First-principles data

Q: What does SevenNet-0 (machine-learned potential) give for tetragonal NbTaW2 (space group #123)?
A: The bulk modulus is 252 GPa.

Task: estimate the LAK result for monoclinic NiCu4 (space group #12) ((001)-plane biaxial strain: +1.5%).
Answer: density of states within about 0.2 eV of the Fermi level 0.450 states/eV per atom

Task: estimate the PW91 result for rutile chromium dioxide (space group #136) (relaxed from the Pnnm structure) (remark: doubtful: it includes the strain energy of another functional's geometry).
Answer: energy of formation -2.0 eV/atom
Measurements on CrO2 (P42/mnm) find a formation enthalpy of -590 kJ/mol (298 K).

Task: estimate the PET-OMat-S (machine-learned potential) result for RbAgBr2 (space group P-3m1).
Answer: volume 32 Å³/atom

Q: What does DFT-r2SCAN give for rutile niobium dioxide?
A: The volume is 12 Å³/atom.
When NbO2 (I41/a) is measured, the volume is 11.71 Å³/atom (diffraction).

Task: estimate the rev-vdW-DF2 result for monoclinic MoSn2Se6 (space group #12) (remark: not the ground state).
Answer: density of states within about 0.2 eV of the Fermi level 0.564 states/eV per atom, spin polarisation near the Fermi level 21.31 % and largest spin moment on one atom 0.468 μB

Q: What does HSE06@PBE give for delta-gallium selenide ((0001)-plane biaxial strain: -2.4%)?
A: The calculated smallest direct gap is 2.194 eV.
In the lab, GaSe (P63mc) shows a band gap of 3.5 eV (film, 1 layer, 77 K, scanning tunnelling spectroscopy).

Task: estimate the PBE+D3(BJ) result for rhombohedral Al2SeS (space group #160).
Answer: mean electron mass 0.46 m_e

Task: estimate the DFT-PBEsol result for monoclinic Pd2Ni2SiGe3 (space group #6) ((001)-plane biaxial strain: +2%).
Answer: density of states within about 0.2 eV of the Fermi level 0.285 states/eV per atom, energy relative to the unstrained cell 6.907 meV/atom and mean in-plane stress, positive in tension 3.843 GPa

Task: estimate the MACE-MPA-0 (machine-learned potential) result for rhombohedral CdZn4O5 (space group #160).
Answer: bulk modulus 115 GPa

Task: estimate the revPBE result for cubic MnNiSb (space group #216) (at the lattice parameters of MnPtSb).
Answer: net moment 1.4 μB/atom
Experimentally, unstrained MnNiSb (C1_b half-Heusler, F-43m) has a saturation moment per atom of 1.33 μB.

Q: What does SCAN give for orthorhombic Bi2TaSbO8 (space group #47) (remark: doubtful: it includes the strain energy of another functional's geometry)?
A: The energy relative to the Immm order is -19.11 meV/atom.

Task: estimate the PBEsol+D3(BJ) result for monoclinic Mg4SSeTe2 (space group #8).
Answer: mean electron mass 0.21 m_e

Q: What does PBE+SOC give for CSi3 (space group R3m)?
A: The calculated band gap is 0.0 eV.

Task: estimate the DFT-PBEsol result for hexagonal CoPd (space group #187).
Answer: density of states within about 0.2 eV of the Fermi level 1.027 states/eV per atom, mean Fermi velocity 3.325 10⁵ m/s, spin polarisation near the Fermi level -73.88 % and largest spin moment on one atom 1.922 μB
In the lab, CoPd (alloy, Fm-3m) shows an ordered moment of 2 μB (for Co, neutron diffuse scattering).

Task: estimate the DFT-PBE result for orthorhombic strontium titanate (space group #38) (remark: doubtful).
Answer: hole mass (harmonic mean over directions) 1.205 m_e

Task: estimate the DFT-PBE result for rhombohedral nickel oxide (space group #166).
Answer: lattice constant a 2.970 Å, lattice constant c 7.229 Å, density 6.738 g/cm³, mean distance to the nearest neighbour 2.096 Å, shortest distance from Ni to its first shell of neighbours 2.096 Å and longest distance from Ni to its first shell of neighbours 2.096 Å
As measured, it has a = 4.18 Å (NaCl type, rhombohedrally distorted) and a density of 6.79 g/cm³ (trigonal, 296 K, X-ray density).

Task: estimate the DFT-PBEsol result for tetragonal HfSnO4 (space group #115) (at a pressure of 5 GPa).
Answer: volume 11 Å³/atom

Q: What does DFT-PBE give for trigonal Pb2SnSeTe2 (space group #164)?
A: The elastic constant C33 is 62.42 GPa, the elastic constant C44 is 39.73 GPa, the Poisson's ratio (Hill average) is 0.242, the longitudinal speed of sound in a polycrystal is 3.227 km/s, the transverse speed of sound in a polycrystal is 1.883 km/s and the elastic Debye temperature is 194.3 K.

Q: What does DFT-PBEsol give for GdIn (space group Pm-3m)?
A: The volume is 26 Å³/atom.
Experimentally, GdIn (Pm-3m) has a volume of 28.09 Å³/atom (diffraction).

Q: What does DFT-PBEsol give for zinc-blende indium phosphide (uniaxial strain ∥ [110]: -1.5%, transverse dimensions constant) (remark: without LO-TO splitting)?
A: The top optical phonon is 302 cm-1.
When unstrained InP (zinc blende, F-43m) is measured, the highest zone-centre phonon is 305 cm⁻¹ (single crystal, 300 K, Raman scattering).

Task: estimate the PBE0 result for SnSSe (space group P3m1).
Answer: calculated smallest direct gap 2.017 eV

Task: estimate the DFT-PBE result for tetragonal Li2TaNbO6 (space group #83).
Answer: energy of formation -2.6 eV/atom

Task: estimate the SCAN result for tetragonal Re2B (space group #140).
Answer: volume 11 Å³/atom

Task: estimate the DFT (LDA) result for cubic HfCo2 (space group #227) (remark: doubtful).
Answer: volume 12 Å³/atom
As measured, HfCo2 (Fd-3m) has a volume of 13.68 Å³/atom (diffraction).

Task: estimate the r²SCAN+D3(BJ) result for cubic cesium hexafluorosilicate (space group #225) (remark: without LO-TO splitting).
Answer: top optical phonon 721 cm-1
In experiments on it, the highest zone-centre phonon is 723 cm⁻¹ (powder, infrared absorption in Nujol mull).

Task: estimate the DFT-PBEsol result for rutile GeO2 (space group P42/mnm) (+1% uniaxial strain along [100]).
Answer: energy relative to the unstrained cell 0.452 meV/atom and uniaxial stress, positive in tension 1.805 GPa

Q: What does DFT-PBEsol give for monoclinic Ga3Al2AsSb4 (space group #8) (-3% biaxial strain in (001), no Poisson relaxation)?
A: The energy relative to the unstrained cell is 22.17 meV/atom and the mean in-plane stress, positive in tension is -4.487 GPa.

Task: estimate the revPBE result for a sheet of tin diselenide.
Answer: ionization energy 6.0 eV

Q: What does DFT (LDA) give for CrTi2VC4 (space group C2/m) (+1.6% biaxial strain in the (100) plane)?
A: The calculated band gap is 0.0 eV.

Task: estimate the PET-OMat-S+D3(BJ) (machine-learned potential) result for InGaS2 (space group P-6m2).
Answer: volume 24 Å³/atom

Task: estimate the HSE06@PBE result for monoclinic InGa3Al2N6 (space group #8) ((001)-plane biaxial strain: +1%).
Answer: calculated smallest direct gap 2.798 eV